First-principles data

The (110) surface plane of orthorhombic ZnCaBaAs2 in Cmc21, orthorhombic (12.5 Å thick) was studied in HSEsol, where its electron affinity χ equals 1.73 eV.

Within WC, the (100) surface plane of tetragonal RhCs4O4 in I4/m, tetragonal (17.2 Å thick) (remark: not the ground state) is found to have an electron affinity χ of 0.74 eV.

The (11-20) surface plane of rhombohedral Cd4Se3Te in R3m, rhombohedral (10.9 Å thick) was studied in HISS, where its electron affinity χ equals 4.02 eV.

A (100) film of PtSnSe (about 9 Å thick, with Si for the outermost Sn) was studied in HISS, where its electron affinity χ equals 4.63 eV.

Within hybrid DFT (HSE06), the (010) surface plane of orthorhombic Hg2CdS3 in Imm2, orthorhombic (12.4 Å thick) is found to have an electron affinity χ of 4.78 eV.

Within DFT (r2SCAN), the (11-20) surface plane of rhombohedral Cd4MgS2Te3 in R3m, rhombohedral (4.4 Å thick) is found to have an electron affinity χ of 3.33 eV.

Within hybrid DFT (HSE06), a thin film exposing the (001) face of ZnNaCsS2 (ca. 8 Å thick, in the ordered crystal's own setting, outermost S sites occupied by Te) is found to have an electron affinity χ of 2.57 eV.

The (001) surface plane of monoclinic ZrCu2S3 in C2/m, monoclinic (12.8 Å thick) was studied in DFT (r2SCAN), where its electron affinity χ equals 4.15 eV.

Within DFT (PBEsol), a sheet of In4Se3S (remark: doubtful) is found to have an electron affinity χ of 4.40 eV.

Within GAM, the (010) surface plane of boric oxide-II (6.9 Å thick) is found to have an electron affinity χ of 1.02 eV.

The (100) surface plane of monoclinic AlVO3 in P21/m, monoclinic (19.6 Å thick) was studied in PBEsol+U (remark: not the ground state), where its electron affinity χ equals 4.00 eV.

The (010) surface plane of orthorhombic VNbTi2O8 in Imm2, orthorhombic (9.8 Å thick) was studied in hybrid DFT (HSE06) (remark: doubtful), where its electron affinity χ equals 5.47 eV.

Within PBEsol+D3(BJ), the (10-10) surface of GaAl2As3 in P63mc (6.9 Å film) is found to have an electron affinity χ of 3.81 eV.

Within hybrid DFT (HSE06), the (010) surface plane of monoclinic PbIn2HgCl4 in C2/m, monoclinic (10.8 Å thick) is found to have an electron affinity χ of 3.07 eV.

Within DFT (r2SCAN), the (010) surface of KHO in P21/c (9.8 Å film) is found to have an electron affinity χ of 0.64 eV.

Within HISS, a 2D form of monoclinic Sn4GeS4Se6 in Cm, monoclinic (1 monolayer) is found to have an electron affinity χ of 5.33 eV.

Within r2SCAN+D4, the (100) surface plane of tetragonal MgLiCsS2 in I-4m2, tetragonal (8.3 Å thick) is found to have an electron affinity χ of 1.67 eV.

Within HSE06+D3(BJ), a sheet of Bi5SbS2Te7 in Cm (2 layers) is found to have an electron affinity χ of 4.42 eV.

A sheet of RuSe2 in C2/m (3 layers) was studied in r2SCAN+D3(BJ), where its electron affinity χ equals 4.51 eV.

Within GAM, the (010) surface plane of monoclinic AlGa3InSb5 in Cm, monoclinic (4.4 Å thick) is found to have an electron affinity χ of 3.67 eV.

Within HISS, a thin film exposing the (010) face of sodium metagallate (NaGaO2) (~7 Å thick) is found to have an electron affinity χ of 2.64 eV.

Within rVV10, a 2D form of rhombohedral Bi2PbPo4 in R-3m, rhombohedral (2-layer) is found to have an electron affinity χ of 4.71 eV.

Within rVV10, the (110) surface of Ca3SiO4Br2 in P-1 (8.8 Å film) is found to have an electron affinity χ of 2.64 eV.

The (10-11) surface plane of ilmenite-type sodium manganese trichloride (10.8 Å thick) was studied in DFT (PBEsol), where its electron affinity χ equals 3.37 eV.

Within hybrid DFT (HSE06), the (010) surface plane of monoclinic Zn2Ba2PAsO in Cm, monoclinic (6.1 Å thick) is found to have an electron affinity χ of 2.64 eV.

Within rVV10, a sheet of CoI3 in R-3 (2 layers) is found to have an electron affinity χ of 4.82 eV.

A 2D form of trigonal TeAsCl in P3m1, trigonal (2-layer) was studied in MS0 (remark: doubtful), where its electron affinity χ equals 3.59 eV.

A 2D form of rhombohedral zirconium(IV) selenide (ZrSe2) in R-3m, rhombohedral (1 monolayer) was studied in HSE06+D3, where its electron affinity χ equals 4.98 eV. As measured, ZrSe2 (P-3m1) has an electron affinity of 5.02 eV ((001) face, photoemission threshold minus known band gap).

Within hybrid DFT (HSE06), the (010) surface plane of triclinic vanadium(IV) oxide (VO2) in P-1, triclinic (5.0 Å thick) is found to have an electron affinity χ of 4.57 eV.

The (100) surface of Ga5PAs4 in Imm2 (4.0 Å film) was studied in DFT (r2SCAN), where its electron affinity χ equals 3.57 eV.

The (11-20) surface plane of rhombohedral Pb4GeTe5 in R-3m, rhombohedral (4.5 Å thick) was studied in HLE16, where its electron affinity χ equals 4.09 eV.

Within AM05, the (11-20) surface plane of trigonal LuLiSTe in P3m1, trigonal (12.2 Å thick) is found to have an electron affinity χ of 2.90 eV.